Calculated properties

Ra2SH2 (space group I4/mmm) / SCAN0 / calculated E_g (direct): 4.228 eV / median ħω of optical transitions: 8.193 eV
MoW₃S₆Se₂ (space group P3m1) / GFN1-xTB (tight binding) / calculated E_g (direct): 0.839 eV
AgCl₃ (space group R3̄m) / evGW0@r2SCAN / calculated E_g (direct): 2.533 eV
In2Sb2STe5, sheet, on the lattice of Bi2Sb2STe5 / HSE06 / calculated E_g (direct): 0.236 eV
LaOBr (space group P4/nmm) / HSE06+D3 / calculated E_g (direct): 5.299 eV / hole effective mass m_h* harmonically averaged over directions: 0.729 m_0 [measured: optical gap 5.35 eV (powder, diffuse reflectance edge)]
Zn₂Cd₅Se₃Te₄ (space group R3m), [11̄00]–[112̄0] shear strain: +3.38% / GGA-PBEsol (remark: doubtful: the gap is so narrow that the bands may be crossed or inverted) / calculated E_g (direct): 0.086 eV
Pb₂S₃ (space group C2/c) / HSE06 / calculated E_g (direct): 1.605 eV
Cd₃BeS₄ (space group I4̄2m), +2% strain along the [110] axis, no transverse cell relaxation / PBEsol0 / calculated E_g (direct): 3.135 eV